Simulation summary

| Crystal | Space group | Case | Method | Computed band-gap energy [eV] | experimental value |
|---|---|---|---|---|---|
| Sc₃AlGa₂N₆ | C2/m | - | HSE06 hybrid DFT | 1.48 | - |
| hexagonal lanthanum oxysulfide(11-20) surface | P-3m1 | 4.1 Å film | PBE+D3 | 2.80 | - |
| magnesium acetylide (MgC₂) | I4/mmm | - | HSE06@PBE | 2.78 | - |
| Al2PAs | P3m1 | (11-20) surface, 7.9 Å film | HSE06 hybrid DFT | 2.51 | - |
| ordered Sn₀.₅Ge₀.₅O₂ | P-42₁m | - | PBE0@PBE | 3.54 | - |
| ordered CsK₀.₅Rb₀.₅S₃ | Cm | - | PBEsol+D3 | 1.27 | - |
| BeSiCTe | R3m | sheet, 4 layers | PBE+D3(BJ) | 0.00 | - |
| ordered Al₀.₅Ga₀.₅P₀.₅As₀.₅ | Pm | - | HSE06@PBE | 2.02 | - |
| rock-salt AgCl | Fm-3m | (001) surface, 11.2 Å film | HSE06 hybrid DFT | 2.63 | bulk AgCl (Fm-3m): band gap 3.0 eV |
| GeSi₂N₄ | P2₁/m | - | PBE0@PBE | 5.96 | - |
| NaAgCl₂ | P4/mmm | - | r2SCAN meta-GGA | 1.88 | - |
| LaSc₂GaO₆ | R3 | - | DFT (PBE) | 4.48 | - |
| lead(II) selenide (PbSe) | Cmcm | two-dimensional structure, 1 layer | DFT-LDA | 1.16 | bulk PbSe (phase not stated): band gap 0.26 eV (300 K, thermal band gap) |
| SrScSi₄ | I-4m2 | - | r2SCAN meta-GGA | 0.00 | - |
| PbSb₂Te₄ | R-3m | two-dimensional structure, 1 layer | LDA (VWN) | 0.72 | - |
| MgZnTe2 | R3m | (11-20) surface, 4.4 Å film | PBEsol+D3 | 2.97 | - |
| InAl2P3 | Cmc21 | (100) surface, 6.0 Å film | rev-vdW-DF2 | 1.34 | - |
| wurtzite gallium(III) arsenide | P6₃mc | - | HSE06@PBE | 1.21 | GaAs (cubic, F-43m): band gap 1.4 eV (298 K) |
| ordered Ga₀.₆Al₀.₄As | Imm2 | - | DFT-LDA | 0.53 | Ga0.6Al0.4As (alloy, F-43m): band gap 1.92 eV (film, 296 K, band-edge photoluminescence peak energy, composition by AES) |
| titanium (Ti) | - | (0001)-oriented slab, about 12 Å thick, with Cu for the outermost Ti | DFT (PBEsol) | 0.00 | - |
| In₂Al₂BAs₅ | Cm | - | DFT (PBEsol) | 0.34 | - |
| 1T-SnSSe | - | two-dimensional structure, 2 layers | DFT (PBE) | 0.80 | SnSSe (alloy, P-3m1): band gap 1.59 eV (nanostructure, diffuse reflectance) |
| ordered Hf₀.₅Zr₀.₅O₂ | P2₁/m | - | HSE06@PBE | 6.28 | - |
| ordered PtSe₀.₇₅S₀.₇₅Te₀.₅ | - | two-dimensional structure | DFT (PBE) | 0.21 | - |
| MnZnOTe | P3m1 | - | DFT (PBE) | 0.00 | - |
| Pt2Ga3 | - | (0001) film, about 10 Å thick, with Ge for the outermost Ga | WC | 0.00 | - |
| ordered Mg₀.₅Zn₀.₅Se | R3m | - | RPBE | 1.63 | - |
| HfZrTiN₃(11-20) surface | P3m1 | 9.4 Å film | r2SCAN meta-GGA | 0.00 | - |
| ordered ScTa₀.₅Nb₀.₅N₂O | Amm2 | - | HSEsol | 2.25 | - |
| LaRh₂As₂ | P4/nmm | - | WC | 0.00 | band gap 0 eV (tetragonal CaBe2Ge2-type, metallic, no gap) |
| ruthenium aluminide (RuAl) | - | (110)-oriented slab, about 11 Å thick, with Ti for the outermost Al | r2SCAN+SOC | 0.00 | - |
| otavite (cadmium carbonate) | R-3c | - | GW (G₀W₀@PBE) | 4.90 | - |